Task: estimate the DFT (PBEsol) result for Nb3WC2N2 in P3m1.
Answer: 589 nm reflectivity 47.67 %, refractive index at a wavelength of 589 nm 4.446, refractive index at a wavelength of 193 nm 2.203 and Im(ñ) at 193 nm 2.403

Q: What does PBEsol+D3(BJ) give for Cu4CdAl in C2/m (remark: doubtful: it includes the strain energy of another functional's geometry)?
A: The E_form is -0.1 eV per atom.

Task: estimate the B3PW91 result for Be4CsAs3 in P4/mmm, no. 123.
Answer: computed energy band gap 1.6 eV

Q: What does rVV10 give for Mn2NbTe6 in C2/m, no. 12 ((010)-plane biaxial strain: +1.6%, cell clamped out of plane)?
A: The N(E) within ~0.2 eV of E_F is 0.506 states/eV per atom, the spin polarization near the Fermi level is -36.84 %, the maximum local spin moment is 2.686 Bohr magnetons, the strain energy is 2.806 meV atom⁻¹ and the ⟨σ_∥⟩ (tension positive) is 0.968 GPa.

Q: What does optPBE-vdW give for LiK2Sb in Cmcm, no. 63?
A: The average volume per atom is 36 Å³ per atom.

Task: estimate the r2SCAN meta-GGA result for Bi4Zn2Sr2CaBa in Cm, no. 8.
Answer: computed energy band gap 0.2 eV

Task: estimate the HSE06 hybrid DFT result for VHf3O8 in P-4m2, no. 115.
Answer: magnetization M 0.1 μB/atom

Q: What does r2SCAN+D3(BJ) give for C6Br3Cl3 in C2/c?
A: The hole effective mass m_h* harmonically averaged over directions is 2.197 m₀.

Task: estimate the HSE06+D3(BJ) result for SnZrHf2S8 in P2, no. 3.
Answer: computed energy band gap 1.1 eV

Task: estimate the DFT (PBEsol) result for Hf3Zr2In3 in Immm.
Answer: bulk modulus K 109 GPa

Task: estimate the HSE06 hybrid DFT result for GaB2NAs2 in P3m1.
Answer: second-order elastic constant C33 366.9 GPa, second-order elastic constant C44 97.87 GPa, ν (Hill average) 0.182, v_L (polycrystal) 7.575 km s⁻¹, polycrystalline transverse sound velocity 4.723 km s⁻¹ and Θ_D (elastic) 658.5 K

Q: What does HSE06 hybrid DFT give for ZrCd6O8 in Fm-3m, no. 225 (at p = 2 GPa)?
A: The average volume per atom is 14 Å³ per atom.

Task: estimate the HSE06 hybrid DFT result for Al3Cu2CoNbScLi in Pm, no. 6.
Answer: N(E) within ~0.2 eV of E_F 0.502 states/eV per atom

Task: estimate the DFT (PBEsol) result for LaBaO6I in P312, no. 149.
Answer: average volume per atom 18 Å³ per atom

Q: What does EAM (force field) give for Mo6Ta2Ti in P-31m, no. 162 (remark: without LO-TO splitting)?
A: The top zone-centre optical mode is 273 cm⁻¹.

Task: estimate the r2SCAN+rVV10 result for CHN5O3 in Cc.
Answer: average volume per atom 11 Å³ per atom
In the lab, it shows a volume of 11.22 Å³/atom (173 K, diffraction).